DFT results

Calculations on tetragonal Rh2NiCu4 (space group I4/mmm) with r²SCAN yield a magnetic moment of 0.2 μB/atom.
With HSEsol, we obtain for NaCdAs (space group F-43m) a calculated minimum direct band gap of 0.240 eV.
With HSE, we obtain for Zr2GaO (space group Cm) a N(E) within ~0.4 eV of E_F of 0.537 states/eV per atom.
Calculations on tetragonal ordered Nb0.75Ta0.25Mo (space group P4/mmm) with r²SCAN yield a phonon resistivity ρ_ph perpendicular to c at T = 300 K of 4.649 uOhm cm, a phonon-limited resistivity along the c axis at 300 K of 5.442 uOhm cm, an electron-phonon coupling constant λ of 0.285 and an electron mean free path (EMFP) at 300 K of 14.95 nm.
When unstrained TaS2 (P63/mmc) is measured, the volume is 19.18 Å³/atom (diffraction). Calculations on 2H-tantalum(IV) sulfide (space group P63/mmc) (uniaxially strained by +3% along [11-20]) with LDA yield a mean atomic volume of 18 Å3/atom.
With HISS, we obtain for tetragonal TiNiCuSi2 (space group I-4m2) (remark: without LO-TO splitting) a highest-frequency Γ mode without LO–TO splitting of 588 cm⁻¹.
In experiments on BaZnO2 (P3121), the volume is 17.00 Å³/atom (diffraction). Calculations on trigonal barium zincate (space group P3121) with GGA-PBEsol yield a mean atomic volume of 16 Å3/atom.
With r²SCAN, we obtain for orthorhombic ordered In0.2Al0.8N (space group Imm2) a formation energy from the elements of -1.3 eV/atom.
Calculations on orthorhombic SrLuAuS3 (space group Cmcm) with HSE yield a calculated energy gap of 2.6 eV.
With WC, we obtain for cubic RbTcF6 (space group Fm-3m) (remark: without LO-TO splitting) a highest-frequency Γ mode without LO–TO splitting of 661 cm⁻¹.
With GFN1-xTB (tight binding), we obtain for monoclinic GaAl3As3Sb (space group Cm) ((100) plane strained biaxially by -1%) (remark: without LO-TO splitting) a highest-frequency Γ mode without LO–TO splitting of 366 cm⁻¹.
Calculations on rhombohedral ZrMnCo3Cu (space group R3m) with LDA (remark: doubtful: it includes the strain energy of another functional's geometry) yield a ZrCo4Cu–ZrMn4Cu mixing energy (F-43m endmembers as reference) of -6.777 meV per atom.